Computed values

| Compound | Symmetry | Case | Functional | Remark | Result | measured |
|---|---|---|---|---|---|---|
| orthorhombic PbTa$_2$O$_6$ | Pnma, no. 62 | ε_[001] = +1.6%, uniaxial | PBE | - | computed direct band gap 2.650 eV | - |
| L12 CuNi$_3$ | - | at a pressure of 4 GPa | PBEsol | doubtful | density of states within about 0.2 eV of the Fermi energy 1.153 states/eV per atom; near-E$_F$ spin polarization -53.91 % | - |
| monoclinic PdTaNbS$_6$ | Cm, no. 8 | ε_[010] = +0.75%, uniaxial | vdW-DF2 | - | density of states within about 0.2 eV of the Fermi energy 0.142 states/eV per atom | - |
| rhombohedral Mg$_3$Zn$_4$O$_7$ | R3m, no. 160 | R3m-ordered, unlike-pair fraction 29% | rigid-ion Morse (force field) | - | lowest Γ-point phonon frequency excluding acoustic modes (imaginary reported as negative) 41.75 1/cm | - |
| orthorhombic Ga$_2$BP$_3$ | Imm2, no. 44 | at a pressure of 20 GPa | PBEsol | - | computed direct band gap 0.727 eV | - |
| tetragonal Pb$_2$HfSnO$_6$ | P4/mmm, no. 123 | - | PBE | - | formation energy per atom -1.96 eV per atom | - |
| hexagonal ordered W$_{0.5}$Mo$_{0.5}$Se$_2$ | P$\bar{6}$m2, no. 187 | - | LDA | - | computed direct band gap 1.342 eV | W0.5Mo0.5Se2 (alloy, P63/mmc): smallest direct gap = 1.6 eV (80 K, reflectance) |
| trigonal MgCo$_2$O$_3$ | P3m1, no. 156 | - | RPBE | not the ground state | total magnetic moment per atom 0.98 μB per atom | - |
| monoclinic Na$_2$CaSnO$_4$ | C2/m, no. 12 | under biaxial strain of -1.6% in the (010) plane | LDA | doubtful: it includes the strain energy of another functional's geometry | energy difference ΔE with respect to the unstrained lattice -3.418 meV per atom | - |
| GeIn3SbSe7 | P3m1 | -2.25% biaxial strain in the (0001) plane | rVV10 | - | mean atomic volume 25.9 Å3/atom | - |
| orthorhombic IrNi$_5$Cu$_2$Al$_8$ | Cmmm, no. 65 | - | rSCAN | - | density of states within about 0.4 eV of the Fermi energy 0.344 states/eV per atom | - |
| monoclinic PdNiSi$_2$ | P2$_1$/m, no. 11 | under biaxial strain of +0.5% in the (001) plane | PBEsol | - | maximum first-shell bond length around palladium 2.827 Å; ε$_{zz}$ (z normal to the (001) plane) -0.611 % | - |
| TiP-type HfP | - | - | PBEsol | - | crystallographic density D$_x$ 9.867 g/cm³; average nearest-neighbour interatomic distance 2.573 Å; a 3.634 Å; unit-cell edge length c 12.33 Å; average of the 6 shortest interatomic distances from the Hf site 2.605 Å | density = 9.78 g/cm³ (hexagonal, theoretical (X-ray) density), a = 3.65, c = 12.37 Å (hexagonal) |
| tetragonal Ba$_2$PbSnH$_8$ | P4mm, no. 99 | - | PET-MAD-S 1.6+D3(BJ) (machine-learned potential) | - | mean atomic volume 15.3 Å3/atom | - |
| orthorhombic Zr$_2$PtNi | Amm2, no. 38 | under biaxial strain of +1.5% in the (001) plane | PBEsol | - | mean atomic volume 17.8 Å3/atom | - |
| In2Ga3Al3N8 | Cm | +1.5% uniaxial strain along [001], other dimensions held | PBE | doubtful: the differences between the cells may be largely numerical noise or rounding | harmonic mean of the directional hole effective masses 0.505 m_0 | - |
| TaNb2CN2 | P-6m2 | - | r2SCAN | - | a 2.982 Å; unit-cell edge length c 8.612 Å; crystallographic density D$_x$ 10.19 g/cm³; average nearest-neighbour interatomic distance 2.223 Å | - |
| hcp Co | - | - | r2SCAN | doubtful | average Fermi velocity 3.610 10⁵ m/s | - |
| monoclinic ordered Fe$_2$As$_{0.5}$P$_{0.5}$ | P2$_1$/m, no. 11 | ferromagnetic configuration | PBE | - | density of states within about 0.4 eV of the Fermi energy 1.016 states/eV per atom; near-E$_F$ spin polarization -50.05 %; maximum site-projected spin moment 2.373 μB | - |
| cubic Sr$_2$MgMoO$_6$ | - | - | PBE | - | K$_0$ 129 GPa | - |
| orthorhombic ordered W$_{0.5}$Mo$_{0.5}$N | Pmm2, no. 25 | - | revTPSS | - | density of states within about 0.2 eV of the Fermi energy 0.520 states/eV per atom; average Fermi velocity 5.554 10⁵ m/s | - |
| beta-InSe | - | under biaxial strain of -1.5% in the (0001) plane | PBE+D3 | - | mean atomic volume 29.7 Å3/atom | - |
| rhombohedral ScAlO$_3$ | R3m, no. 160 | - | PBEsol | without LO-TO splitting | highest phonon wavenumber at q = 0 (without LO–TO splitting) 668 1/cm | - |
| trigonal ordered Mg$_{0.5}$Zn$_{0.5}$Se | P3m1, no. 156 | - | PBEsol | - | computed band gap E$_g$ 1.58 eV | - |
| GaBPSb | R3m | - | PBE+D3(BJ) | - | computed band gap E$_g$ 0.68 eV | - |
| wurtzite CdTe | - | - | PET-MAD-S 1.6 (machine-learned potential) | - | Voigt–Reuss–Hill shear modulus 13.23 GPa; polycrystalline Young's modulus (Hill) 35.56 GPa; elastic tensor component C$_{11}$ 56.78 GPa; elastic tensor component C$_{12}$ 30.50 GPa; elastic tensor component C$_{13}$ 25.45 GPa; elastic tensor component C$_{33}$ 64.87 GPa | CdTe (F-43m): shear modulus = 14.2 GPa; CdTe (phase not stated): Young's modulus = 35.9 GPa (polycrystal, 77 K, hot-pressed Irtran) |
| cubic Fe | Fm$\bar{3}$m, no. 225 | under biaxial strain of +3% in the (110) plane | MACE-MPA-0 (machine-learned potential) | - | mean atomic volume 11.2 Å3/atom | unstrained Fe (Fm-3m): volume = 11.58 Å³/atom (diffraction) |
| hexagonal WSeS | P$\bar{6}$m2, no. 187 | - | PBE+D3(BJ) | - | a 3.215 Å; unit-cell edge length c 24.94 Å; crystallographic density D$_x$ 8.771 g/cm³; average nearest-neighbour interatomic distance 2.462 Å; d$_{min}$(Se–first shell) 2.525 Å; maximum first-shell bond length around selenium 2.531 Å | - |
| MnFeCo3Ni3 | P-4m2 | +1.2% biaxial strain in the (001) plane | PET-OMat-S (machine-learned potential) | - | energy difference ΔE with respect to the unstrained lattice 1.478 meV per atom; average of the two in-plane principal stresses (tension taken as positive) 1.747 GPa | - |
| monoclinic ordered Zr$_{0.25}$Ti$_{0.75}$O$_2$ | P2/m, no. 10 | - | PBEsol | - | harmonic mean of the directional hole effective masses 2.359 m_0 | - |
| trigonal ZrO$_2$ | P3$_1$21, no. 152 | - | PBEsol | - | formation energy per atom -3.19 eV per atom | ZrO2 (α, monoclinic, P21/c): formation enthalpy = -263.04 kcal/mol, or -3.8022 eV/atom (single crystal, 298.15 K) |
| orthorhombic ordered Ta$_{0.5}$Nb$_{0.5}$Sb | Imm2, no. 44 | under biaxial strain of +1.6% in the (100) plane | PET-OMAD-S (machine-learned potential) | - | mean atomic volume 21.0 Å3/atom | - |